Q: What does GGA-PBE give for a nanosheet of TaWS$_4$ (uniaxial ΔL/L$_0$ = +1.5% along the in-plane direction orthogonal to a shortest lattice vector) (remark: without LO-TO splitting)?
A: The highest optical phonon frequency at Γ is 392 cm⁻¹.

Task: estimate the GGA-PBEsol result for CsGeI$_2$Br (Pmmm) (remark: without LO-TO splitting).
Answer: highest optical phonon frequency at Γ 142 cm⁻¹

Task: estimate the PET-OMAD-S (machine-learned potential) result for W$_2$ReO$_9$ (Cmmm) (remark: without LO-TO splitting).
Answer: highest optical phonon frequency at Γ 930 cm⁻¹

Q: What does GGA-PBE give for hexagonal La$_2$O$_3$ ((0001) biaxial strain, ε = +1%) (remark: without LO-TO splitting)?
A: The highest optical phonon frequency at Γ is 425 cm⁻¹.
In the lab, unstrained La2O3 (P-3m1) shows a highest zone-centre phonon of 408 cm⁻¹ (single crystal, Raman spectroscopy).

Q: What does AM05 give for antifluorite Be$_2$C (remark: without LO-TO splitting)?
A: The highest optical phonon frequency at Γ is 713 cm⁻¹.

Q: What does PET-MAD-S 1.6 (machine-learned potential) give for Sn$_2$Si$_2$CGe$_3$ (R3m) (remark: without LO-TO splitting)?
A: The highest optical phonon frequency at Γ is 735 cm⁻¹.

Task: estimate the PET-OMat-S (machine-learned potential) result for Heusler TaRu$_2$Al (at 5 GPa) (remark: without LO-TO splitting).
Answer: highest optical phonon frequency at Γ 307 cm⁻¹

Task: estimate the PET-OMat-S (machine-learned potential) result for LaAu (Cmcm) ((001) biaxial strain, ε$_∥$ = +1%, ε$_⊥$ = 0) (remark: without LO-TO splitting).
Answer: highest optical phonon frequency at Γ 106 cm⁻¹

Q: What does PET-MAD-S 1.6 (machine-learned potential) give for rock-salt ScN (-1.2% uniaxial strain parallel to [110]) (remark: without LO-TO splitting)?
A: The highest optical phonon frequency at Γ is 381 cm⁻¹.
Measurements on ScN (Fm-3m) find a highest zone-centre phonon of 340.7 cm⁻¹ (film, spectroscopic ellipsometry).

Q: What does GGA-PBE give for L12 Pd3Au (Pm-3m) (+2% biaxial strain in the (110) plane) (remark: without LO-TO splitting)?
A: The highest optical phonon frequency at Γ is 187 cm⁻¹.

Q: What does GGA-PBEsol give for InSnTe$_2$ (P4/mmm) (remark: without LO-TO splitting)?
A: The highest optical phonon frequency at Γ is 104 cm⁻¹.

Q: What does GGA-PBE give for SrZnSi$_3$ (I4mm) (remark: without LO-TO splitting)?
A: The highest optical phonon frequency at Γ is 332 cm⁻¹.

Task: estimate the PBE+D3(BJ) result for InS (C2/m) ((010) biaxial strain, ε = +2%) (remark: without LO-TO splitting).
Answer: highest optical phonon frequency at Γ 278 cm⁻¹
In experiments on unstrained InS (Pnnm), the highest zone-centre phonon is 317.6 cm⁻¹ (single crystal, 300 K, Raman scattering).

Task: estimate the GFN1-xTB (tight binding) result for TiMoS$_4$ (P$\bar{6}$m2) (remark: doubtful: it relaxed to a cell whose proportions differ from the given one's by over 8%; without LO-TO splitting).
Answer: highest optical phonon frequency at Γ 394 cm⁻¹

Task: estimate the GFN1-xTB (tight binding) result for rutile (TiO$_2$) ((001) biaxial strain, ε$_∥$ = +1.5%, ε$_⊥$ = 0) (remark: without LO-TO splitting).
Answer: highest optical phonon frequency at Γ 633 cm⁻¹
In the lab, unstrained TiO2 (rutile, P42/mnm) shows a highest zone-centre phonon of 826 cm⁻¹ (Raman).

Task: estimate the GGA-PBE result for ordered Sn$_{0.75}$Si$_{0.25}$O$_2$ (Cmmm) (remark: without LO-TO splitting).
Answer: highest optical phonon frequency at Γ 755 cm⁻¹

Q: What does GGA-PBE give for ordered In$_{0.5}$Al$_{0.5}$As$_{0.5}$Sb$_{0.5}$ (Pm) (remark: without LO-TO splitting)?
A: The highest optical phonon frequency at Γ is 320 cm⁻¹.

Q: What does MACE-MPA-0 (machine-learned potential) give for MgGeN2 (R3m) (-0.75% biaxial strain in the (0001) plane) (remark: without LO-TO splitting)?
A: The highest optical phonon frequency at Γ is 789 cm⁻¹.

Task: estimate the vdW-DF result for RhIr$_3$O$_8$ (Cmmm) (remark: without LO-TO splitting).
Answer: highest optical phonon frequency at Γ 706 cm⁻¹

Q: What does GGA-PBEsol give for CoSn2 (I4/mcm) (+1.5% biaxial strain in the (001) plane) (remark: without LO-TO splitting)?
A: The highest optical phonon frequency at Γ is 225 cm⁻¹.

Task: estimate the GFN1-xTB (tight binding) result for Pb$_3$GeSe$_4$ (P4/mmm) (remark: without LO-TO splitting).
Answer: highest optical phonon frequency at Γ 182 cm⁻¹

Task: estimate the CHGNet 0.3.0 (machine-learned potential) result for ScGaAl2O6 (R3) (+4.5% biaxial strain in the (0001) plane) (remark: without LO-TO splitting).
Answer: highest optical phonon frequency at Γ 643 cm⁻¹

Q: What does rigid-ion Morse (force field) give for cuprite Cu$_2$O ((001) biaxial strain, ε$_∥$ = +2.4%, ε$_⊥$ = 0) (remark: without LO-TO splitting)?
A: The highest optical phonon frequency at Γ is 614 cm⁻¹.
When unstrained Cu2O (Pn-3m) is measured, the highest zone-centre phonon is 79 meV (Γ4- (Γ15-) mode).

Task: estimate the MACE-MPA-0 (machine-learned potential) result for Zr2HfO6 (P-3m1) (at 7.5 GPa) (remark: without LO-TO splitting).
Answer: highest optical phonon frequency at Γ 651 cm⁻¹